First-principles data

Task: estimate the DFT-r2SCAN result for BaCdPt2O6 [Amm2].
Answer: calculated band gap E$_g$ 1.10 eV

Task: estimate the mTASK result for SnSi3 [P2/m].
Answer: calculated band gap E$_g$ 0.76 eV

Q: What does optB86b-vdW give for rhombohedral Zn$_4$Mg$_3$S$_5$Se$_2$ [R3m, No. 160] (+2.4% shear strain between [0001] and [11-20])?
A: The calculated band gap E$_g$ is 1.79 eV.

Task: estimate the DFT-r2SCAN result for cubic In$_2$La [Fd$\bar{3}$m, No. 227].
Answer: calculated band gap E$_g$ 0.00 eV

Task: estimate the GW (G0W0 from r²SCAN) result for tetragonal HgCdTe$_2$ [P$\bar{4}$m2, No. 115] (1 + 1 superlattice).
Answer: calculated band gap E$_g$ 0.53 eV

Q: What does DFT-HSE06 give for spinel Ge$_3$N$_4$?
A: The calculated band gap E$_g$ is 3.47 eV.

Q: What does B3LYP give for Lu2CN2O2 [P-3m1]?
A: The calculated band gap E$_g$ is 5.54 eV.

Task: estimate the HSE06+D3(BJ) result for monoclinic W$_3$S$_5$Te [Cm, No. 8].
Answer: calculated band gap E$_g$ 1.11 eV

Task: estimate the AM05 result for Ba2Sb [Fm-3m].
Answer: calculated band gap E$_g$ 0.00 eV

Q: What does HISS give for cubic IrMgSb [F$\bar{4}$3m, No. 216]?
A: The calculated band gap E$_g$ is 0.00 eV.

Task: estimate the DFT (LDA) result for cubic antiperovskite Li$_3$SH.
Answer: calculated band gap E$_g$ 4.10 eV

Task: estimate the DFT-HSE06 result for tetragonal AgRu$_4$MoNb$_2$ [P4/mmm, No. 123].
Answer: calculated band gap E$_g$ 0.00 eV

Q: What does DFT-HSE06 give for cubic Cr$_4$MnCoSe$_8$ [F$\bar{4}$3m, No. 216] (remark: not the ground state)?
A: The calculated band gap E$_g$ is 1.19 eV.

Task: estimate the DFT-HSE06 result for BaBiO3 [P-1].
Answer: calculated band gap E$_g$ 0.92 eV

Task: estimate the B3LYP result for AgInGa4Te2S2Se4 [P2].
Answer: calculated band gap E$_g$ 1.62 eV

Q: What does WC give for tetragonal Zn$_4$Pt$_3$Pd [P4/mmm, No. 123] (on the lattice of PdAu3Zn4)?
A: The calculated band gap E$_g$ is 0.00 eV.

Q: What does DFT-HSE06 give for rhombohedral WAl$_6$O$_{12}$ [R$\bar{3}$, No. 148] (at 6 GPa)?
A: The calculated band gap E$_g$ is 4.25 eV.

Task: estimate the DFT-HSE06 result for hexagonal AgLiTe [P$\bar{6}$m2, No. 187].
Answer: calculated band gap E$_g$ 0.63 eV

Task: estimate the DFT-HSE06 result for cubic Cu$_2$Lu [Fd$\bar{3}$m, No. 227] (on the lattice of LuIr2).
Answer: calculated band gap E$_g$ 0.00 eV
Experiment gives unstrained Cu2Lu (Imma) a band gap of 0 eV (a metal, no gap).

Q: What does SCAN give for rhombohedral Al$_3$InP$_3$As [R3m, No. 160]?
A: The calculated band gap E$_g$ is 1.53 eV.

Task: estimate the DFT-HSE06 result for cubic ZnPd$_3$ [Pm$\bar{3}$m, No. 221] (-0.75% biaxial strain in the (001) plane).
Answer: calculated band gap E$_g$ 0.00 eV

Q: What does DFT-HSE06 give for cubic PdZnP [F$\bar{4}$3m, No. 216]?
A: The calculated band gap E$_g$ is 0.00 eV.

Task: estimate the HSE12s+SOC result for PtTiNb2S8 [P3m1] (+2.4% biaxial strain in the (0001) plane, other dimensions held).
Answer: calculated band gap E$_g$ 0.00 eV

Task: estimate the DFT-HSE06 result for rhombohedral Nb$_2$KCsO$_6$ [R3m, No. 160].
Answer: calculated band gap E$_g$ 4.22 eV

Q: What does M08-HX give for rhombohedral Zn$_5$S$_2$Se$_3$ [R3m, No. 160]?
A: The calculated band gap E$_g$ is 5.12 eV.
Experimentally, ZnS0.4Se0.6 (alloy, F-43m) has a band gap of 2.83 eV (film, optical transmittance).

Task: estimate the DFT-r2SCAN result for tetragonal PbHgSe$_2$ [P$\bar{4}$m2, No. 115].
Answer: calculated band gap E$_g$ 0.38 eV

Q: What does DFT-HSE06 give for monoclinic AlIrMo$_4$Nb$_2$ [Pm, No. 6]?
A: The calculated band gap E$_g$ is 0.00 eV.

Q: What does EV93 give for PbBiO2F [P21/m]?
A: The calculated band gap E$_g$ is 2.73 eV.

Q: What does DFT-HSE06 give for trigonal PtSi$_4$C$_4$Sn [P3m1, No. 156]?
A: The calculated band gap E$_g$ is 0.00 eV.

Q: What does DFT-PBEsol give for Ti2MoSi2 [C2/m]?
A: The calculated band gap E$_g$ is 0.00 eV.

Task: estimate the rVV10 result for rhombohedral C$_5$Bi$_4$ [R3c, No. 161].
Answer: calculated band gap E$_g$ 0.00 eV

Q: What does LDA (VWN) give for chalcopyrite-type ZnGeP$_2$?
A: The calculated band gap E$_g$ is 1.09 eV.
In the lab, it shows a band gap of 2.2 eV.